{"formula": "stannite-type Cu2ZnSiTe4", "case": "temperature: 600, bands: hse06, carriers: holes, doping: 19", "xc": "phonons at Γ and the response to a field (r2SCAN)", "static permittivity, as AMSET was given it": 12.9, "polar phonon's effective energy [meV]": 24}
{"formula": "Zr2TiO3", "sg": "#189", "xc": "r2SCAN+U", "lead of parallel spins over the best other order [meV per magnetic atom]": -86}
{"formula": "BaHf(BO3)2", "sg": "#148", "case": "temperature: 300", "xc": "r²SCAN", "lattice thermal conductivity in its best direction at 300 K by the Boltzmann equation in r2SCAN [W/(m K)]": 2.72, "mean lattice thermal conductivity with one isotope of each element at 300 K by the Boltzmann equation in r2SCAN [W/(m K)]": 2.27, "share of the heat-carrying phonons' scattering that is by four-phonon collisions at 300 K by the Boltzmann equation in r2SCAN [%]": 31.7, "free path beyond which half of the heat is carried at 300 K by the Boltzmann equation in r2SCAN [nm]": 5.8, "lattice thermal conductivity along a at 300 K by the Boltzmann equation in r2SCAN [W/(m K)]": 2.72, "lattice thermal conductivity along b at 300 K by the Boltzmann equation in r2SCAN [W/(m K)]": 2.72}
{"formula": "beta-CuSCN", "sg": "#160", "observed": "band gap = 3.6 eV (beta, hexagonal (rhombohedral), powder, UV-visible absorption)", "xc": "HSE06", "computed band gap [eV]": 3.5}
{"formula": "NiTiTe2", "sg": "#164", "xc": "r²SCAN", "largest atomic moment [μB]": 0.77, "magnetisation [T]": 0.00, "size of the spin polarisation at Fermi level [%]": 64}
{"formula": "Hf5NbN6", "sg": "#12", "xc": "r²SCAN", "magnetic moment [μB/atom]": 0.0}
{"formula": "LiAlSiTe4 (101) surface", "sg": "#82", "xc": "r²SCAN", "remark": "may be polar", "surface energy [J/m2]": 0.4}
{"formula": "HoCoNi2B2", "sg": "#65", "xc": "r²SCAN", "remark": "4f moments left out", "magnetic moment [μB/atom]": 0.0}
{"formula": "CaAgI3 (111) surface", "sg": "#12", "xc": "r²SCAN", "surface energy [J/m2]": 0.1}
{"formula": "IrSi3As3", "sg": "#1", "xc": "r²SCAN", "bulk modulus [GPa]": 123}
{"formula": "Pd2AgHg (213) surface", "sg": "#139", "xc": "r²SCAN", "work function [eV]": 4.6}
{"formula": "TlCu3In6SiTe13", "sg": "#1", "xc": "r2SCAN+rVV10", "energy above competing phases [meV/atom]": 36}
{"formula": "ZnAl3", "sg": "Pm-3m", "case": "(111) surface", "xc": "r²SCAN", "work function [eV]": 4.0}
{"formula": "Cu4Ge11Te13", "sg": "#8", "xc": "r²SCAN", "magnetic moment [μB/atom]": 0.0}
{"formula": "quaternary Heusler MnFeCoSi", "observed": "saturation moment per atom = 0.925 μB (quaternary Heusler, Y-type (LiMgPdSn))", "xc": "r²SCAN", "magnetic moment [μB/atom]": 1.0}
{"formula": "CuBS2", "sg": "Pca21", "case": "wavelength: 343, thickness: 2000, diameter: 80, bias: 5, gap: HSE06, bands: semilocal", "xc": "AMSET (on r2SCAN's bands)", "mobility of electrons in the photodiode [cm²/(V s)]": 436.2, "mobility of holes in the photodiode [cm²/(V s)]": 185.9}